layered LiCrO2 [R-3m], +1.6% uniaxial strain along [0001]
functional: DFT-r2SCAN
remark: not the ground state
volume per atom: 8.9 Å³ per atom
experiment: unstrained LiCrO2 (R-3m): volume = 8.76 Å³/atom (diffraction)

hexagonal Co₂Nb [P6₃/mmc, hexagonal], biaxially strained by -3% in the (101̄0) plane
functional: DFT-HSE06
remark: doubtful
volume per atom: 13.4 Å³ per atom
experiment: unstrained Co2Nb (Fd-3m): volume = 12.95 Å³/atom (diffraction)

tetragonal TlCs₂Cl₅ [I4mm, tetragonal], -0.75% uniaxial deformation along [110]
functional: DFT (LDA)
volume per atom: 32.0 Å³ per atom
experiment: unstrained TlCs2Cl5 (Pnma): volume = 32.49 Å³/atom (diffraction)

monoclinic C₈H₈BrNO₂ [P2₁, monoclinic]
functional: PET-OMat-S+D3(BJ) (machine-learned potential)
volume per atom: 10.4 Å³ per atom
experiment: volume = 10.97 Å³/atom (296 K, diffraction)

orthorhombic Ti₃SiC [Cmcm, orthorhombic]
functional: DFT-r2SCAN
volume per atom: 13.5 Å³ per atom

tetragonal Ag₂Au₄Y [I4/mmm, tetragonal], biaxially strained by -1% in the (001) plane
functional: DFT-r2SCAN
volume per atom: 19.2 Å³ per atom

orthorhombic FeCo₇ [Imm2, orthorhombic]
functional: DFT-PBEsol
volume per atom: 10.5 Å³ per atom

hexagonal Zr₅Ge₃ [P6₃/mcm, hexagonal]
functional: DFT-r2SCAN
volume per atom: 19.8 Å³ per atom